When orthorhombic Li6TaBiO8 [Fmm2] (-2% axial strain in the [010] direction) is calculated with r2SCAN meta-GGA, the E(ε) − E(0) is 1.853 meV per atom and the longitudinal stress in uniaxial tension (+) or compression (−) is -3.092 GPa.

When tetragonal Hf2Pt2Co2ZnGa [P-4m2] is calculated with DFT (PBEsol), the magnetic moment per atom is 0.28 μ_B/atom.

When RbBiSTe [R3m] is calculated with HSE06 hybrid DFT, the E_f is -0.72 eV per atom.

We ran HSEsol on orthorhombic BaIn2B2O7 [Cmcm] and found that its calculated E_gap is 4.42 eV.

We ran LAK on orthorhombic Al3BAs3Sb [Amm2] and found that its directionally averaged hole effective mass (harmonic mean) is 0.249 mₑ.

We ran optB86b-vdW on CsCuCoS2 [I-4m2] (+3% uniaxial strain along [001]) and found that its average DOS within approximately ±0.2 eV of the Fermi level is 0.834 states/eV per atom, its degree of spin polarisation around EF is -50.84 % and its largest on-site spin moment is 1.876 μ_B.

When trigonal FeNi2Co9N3 [P-3m1] is calculated with DFT (PBEsol), the V/N is 9.9 Å³/atom.

We ran HSE06 hybrid DFT on δ′-niobium mononitride (shear strain of +1.12% between the [0001] and [1-100] directions) and found that its calculated E_gap is 0.00 eV. In experiments on unstrained NbN (δ, cubic, Fm-3m), the band gap is 0 eV (a metal, no gap).

We ran rVV10 on monoclinic C10H8As3O6Ta [C2] and found that its E_f is -0.27 eV per atom.

When Sn3PtS7Te [R3m] (+2% uniaxial strain along [0001]) is calculated with HLE17 (remark: doubtful), the effective mass of electrons is 0.60 mₑ.

When tetragonal Ca2FeTaO6 [P4/mmm] is calculated with DFT (PBEsol), the magnetic moment per atom is 0.25 μ_B/atom.

When triclinic C17H10FN3O2 [P-1] (under 3 GPa pressure) is calculated with rVV10, the lowest q = 0 optical phonon frequency ν_opt (minus sign if imaginary) is 40.73 cm⁻¹.

We ran DFT (PBEsol) on monoclinic Cu2Li2MoO4 [C2/m] (remark: without LO-TO splitting) and found that its highest-frequency Γ mode without LO–TO splitting is 598 cm⁻¹.

We ran HSE06 hybrid DFT on a free-standing 2D crystal of thorium nitride iodide and found that its calculated E_gap is 3.81 eV.

When YScInN3 [Imm2] is calculated with DFT (PBEsol), the V/N is 12.7 Å³/atom.

When trigonal NbTa3Co7Cu [P3m1] (shear strain of +1.5% between the [1-100] and [0001] directions) is calculated with DFT (PBEsol), the average DOS within approximately ±0.4 eV of the Fermi level is 1.345 states/eV per atom, the degree of spin polarisation around EF is -7.88 %, the largest on-site spin moment is 0.762 μ_B, the E(ε) − E(0) is 0.592 meV per atom and the shear stress is 1.035 GPa.

We ran SCAN+rVV10 on trigonal TiSnTaS6 [P3m1] (same cell size and shape as TiSnTaSe6) and found that its average DOS within approximately ±0.2 eV of the Fermi level is 0.408 states/eV per atom.

We ran HSE06 hybrid DFT on chalcopyrite zinc tin arsenide (+2.4% uniaxial deformation along [110], cell otherwise fixed) and found that its mean nearest-neighbor separation is 2.528 Å, its shortest Zn–neighbor distance in the first coordination shell is 2.496 Å and its distance from Zn to its farthest first-shell neighbor is 2.518 Å.

We ran rVV10 on C10H8Br2Fe [P21] (at 1 GPa) and found that its V/N is 10.7 Å³/atom. Experimentally, C10H8Br2Fe (P21) at ambient pressure has a volume of 11.53 Å³/atom (100 K, diffraction).

We ran r2SCAN meta-GGA on tetragonal Ba2ZrO2Se2 [I4/mmm] (same cell size and shape as Sr2ZrO2Se2) and found that its Hill shear modulus is 53.35 GPa, its VRH Young's modulus is 137.3 GPa, its C11 is 228.9 GPa, its C12 is 121.7 GPa and its C13 is 40.32 GPa.

When monoclinic Li8TeSe3O16 [P2] is calculated with HSE06 hybrid DFT, the onset energy of strong light absorption (abs. coeff. 10/μm) is 5.050 eV, the reflectance R at λ = 589 nm is 8.027 %, the refractive index at 589 nm is 1.791, the optical extinction coefficient at a wavelength of 589 nm is 0.000, the refractive index at 193 nm is 1.863 and the optical extinction coefficient at a wavelength of 193 nm is 0.362.

When rhombohedral NaNCO [R3m] (biaxial ε∥ = -2.4%, (0001) plane) is calculated with DFT-LDA, the directionally averaged hole effective mass (harmonic mean) is 2.034 mₑ, the E(ε) − E(0) is 2.433 meV per atom and the mean in-plane normal stress in the tension-positive convention is -1.318 GPa.

When rhombohedral Pb2Zn5S5Se2 [R3m] is calculated with r2SCAN meta-GGA, the V/N is 24.1 Å³/atom.

When hexagonal W2Mn3Au [P63/mmc] is calculated with HSE06 hybrid DFT, the magnetic moment per atom is 1.85 μ_B/atom.

When tetragonal Fe5Pt4 [I4/mmm] (AFM, alternating (001) planes) is calculated with PBEsol+SOC, the average DOS within approximately ±0.4 eV of the Fermi level is 1.226 states/eV per atom, the largest on-site spin moment is 2.415 μ_B, the max. abs. orbital moment on a single atom is 0.062 μ_B and the total energy with respect to the ferromagnetically initialised solution is 56.19 meV per Fe atom.

We ran DFT (PBEsol) on tetragonal Hf2Nb5 [I4/mmm] and found that its V/N is 18.6 Å³/atom.

When NiCd6 [R-3m] is calculated with PET-OMat-S (machine-learned potential), the V/N is 20.0 Å³/atom.

We ran PBEsol+DMFT on Rb3NiO2 [P42/mnm] and found that its maximum long-time d-shell magnetic moment in the paramagnetic phase is 1.042 μ_B and its largest instantaneous d-electron local moment is 1.196 μ_B.

When tetragonal LaPtIn4Ga2 [P4/mmm] (biaxial ε∥ = +3%, (001) plane) is calculated with PET-OMat-S (machine-learned potential), the E(ε) − E(0) is 9.682 meV per atom and the mean in-plane normal stress in the tension-positive convention is 2.277 GPa.

When orthorhombic YAuOSe [Cmme] is calculated with GW (G0W0@r2SCAN), the calculated E_gap is 0.87 eV.

When rhombohedral Li4BiMn3O8 [R-3m] is calculated with r2SCAN meta-GGA, the magnetic moment per atom is 0.83 μ_B/atom.

When rhombohedral MnNiTe [R3m] is calculated with OFR2 (remark: doubtful: it includes the strain energy of another functional's geometry), the E_f is -0.19 eV per atom.